Formula, Space group, Case, Method, Remark, Net moment [μB/atom], measured
Ba2NiSbO6, Fm-3m, -, r²SCAN, -, 0.29, -
CdMnS2, R3m, -, r²SCAN, not the ground state, 1.25, -
MnNi2Cu2, I4/mmm, -, PBE, -, 0.78, -
MnFe2, C2/m, "[100] axis strained by -2.25%, remaining dimensions unchanged", PBEsol, doubtful, 0.00, -
FeBiI, Pmn21, -, PBE, -, 0.58, -
ScAu2FeO4, C2/m, "+1% biaxial strain in the (001) plane, other dimensions held", PBE, -, 0.00, -
RbZnFeF6, Imma, -, r²SCAN, -, 0.00, -
V2TlO4, Pnma, -, r²SCAN, -, 0.43, -
SrFe2Si2O8, P-3, -, PBE+U, -, 0.00, -
MnAs2O6, P-31m, -, PBE+U, -, 0.56, -
PtCo3Si4, Amm2, -, PBEsol, -, 0.16, -
MnNi9Si2, P4/mmm, -, PBE, -, 0.41, -
Co3ZnF8, P2/m, +3% uniaxial strain along [010], HSE03, -, 0.75, -
La2FeAlO6, P4/mmm, -, PBE, doubtful, 0.23, -
NaFeMnO4, Imma, -, PBE, not the ground state, 1.03, -
Cu3Co3Ni4, P4mm, -, PBE, -, 0.66, -
CoNiSbI, P3m1, -, PBEsol, -, 0.56, -
BaCaRu2O6, I-42m, on the lattice of SrCaRu2O6, r²SCAN, -, 0.40, -
InVCSn, P3m1, under 1.5 GPa, r²SCAN, -, 0.43, -
Cr2SbTe, P-6m2, -1.2% biaxial strain in the (0001) plane, PBEsol, -, 1.51, -
PdCoPt3Ni3, P-4m2, -, r²SCAN, -, 0.75, -
Ni6MnO8, R-3m, -, PBEsol+U, -, 0.20, -
Mn2Rh2SbBi3, Pm, -, r²SCAN, -, 0.00, -
Fe6CuSn4, R-3m, -, RPBE, -, 1.15, -
MnBi2Te4, R-3m, -, LDA (VWN)+U, -, 0.71, -
HfVTe4, P2/m, -, PBE, -, 0.23, -
Ca4Fe6WO16, Fmm2, -, PBE+U, -, 0.00, -
Mn5SbO12, C2/m, "(001) in-plane biaxial strain of +3.6%, no out-of-plane cell relaxation", PBE+D3(BJ), -, 0.78, -
Gd4Mn2P5, P-3m1, -, PBE+U, -, 3.02, -
CePd2P2, I4/mmm, -, WC, -, 0.10, "saturation moment per atom 0.386 μB (ThCr2Si2-type tetragonal, single crystal, VSM magnetometry)"
NiBr2, R-3m, +2.4% isotropic strain within the (0001) plane, PBE, -, 0.67, -
ilmenite-type MnNiO3, R-3, "[1-100] axis strained by +4.5%, remaining dimensions unchanged", PW91, not the ground state, 1.00, "unstrained MnNiO3 (ilmenite, R-3): saturation moment per atom 0.14 μB (approximate, per formula unit)"